When monoclinic ordered Sc0.75Al0.25N [Pm] (uniaxial strain ∥ [100]: +2%) is calculated with DFT-PBE, the lattice constant a is 4.614 Å, the lattice constant b is 3.559 Å, the lattice constant c is 6.287 Å, the density is 3.504 g/cm³, the mean distance to the nearest neighbour is 2.030 Å and the shortest distance from Sc to its first shell of neighbours is 2.054 Å. We ran GW (G0W0 from PBE) on rhombohedral BaHgF4 [R-3m] and found that its computed smallest direct gap is 4.623 eV. When orthorhombic ordered Hf0.25Zr0.75O2 [Immm] is calculated with DFT-PBE, the computed band gap is 3.62 eV. We ran DFT-PBEsol on trigonal ordered Si0.5Ge0.5 [P3m1] (at 4 GPa) and found that its volume is 20.5 Å³/atom. When cubic perovskite BaZrO3 (biaxially strained by +1.6% in the (110) plane) is calculated with DFT-PBEsol, the computed band gap is 2.91 eV. Experimentally, unstrained BaZrO3 (cubic perovskite, Pm-3m) has a band gap of 4.8 eV (powder, UV-visible spectroscopy). When tetragonal Mg2ZrTiO6 [I4/m] is calculated with MACE-MPA-0 (machine-learned potential), the lowest optical phonon at the zone centre (negative if imaginary) is -272.8 cm⁻¹. We ran rev-vdW-DF2 on monoclinic Sn4S2SeTe [Pm] ((100) biaxial strain, ε∥ = +1%, ε⊥ = 0) and found that its mean distance to the nearest neighbour is 2.716 Å, its shortest distance from S to its first shell of neighbours is 2.621 Å and its longest distance from S to its first shell of neighbours is 2.722 Å. When orthorhombic Nd3Mn9Sn3Ge2 [Amm2] is calculated with DFT-PBE, the energy of formation is -0.01 eV/atom. We ran DFT-r2SCAN on hexagonal YCo3B2 [P6/mmm] (biaxially strained by +3% in the (0001) plane) and found that its computed band gap is 0.00 eV. In experiments on unstrained YCo3B2 (P6/mmm), the band gap is 0 eV (a metal, no gap). We ran DFT-PBEsol on tetragonal ScTiN2 [P4/mmm] (P4/mmm ordered phase, 22% dissimilar pairs) and found that its computed band gap is 0.00 eV. When rhombohedral BaB2ZrO6 [R-3] is calculated with HSEsol, the computed smallest direct gap is 6.107 eV. We ran DFT-HSE06 on rhombohedral Zr2WSiO8 [R3m] (remark: doubtful: a missing or small moment may come from starting with too little spin, or none) and found that its computed band gap is 0.00 eV. We ran SevenNet-0 (machine-learned potential) on tetragonal Al2Cu [P4/mmm] (at 9 GPa) and found that its enthalpy relative to the I4/mmm structure is 165.9 meV/atom. We ran r2SCAN+D3(BJ)-ATM on CdI2-type PtSe2 (remark: doubtful: it relaxed to a cell whose proportions differ from the given one's by over 8%) and found that its computed band gap is 0.00 eV. Measurements on PtSe2 (1T, P-3m1) find a band gap of 0.62 eV (film, bilayer, scanning tunneling spectroscopy). When cubic Cs2CuYCl6 [Fm-3m] is calculated with DFT-r2SCAN, the computed smallest direct gap is 2.996 eV. When a 2D sheet of TaMoSe4 (+1.5% in-plane uniaxial strain perpendicular to the shortest lattice vector) is calculated with DFT-PBE, the transverse strain in the plane is -0.347 %.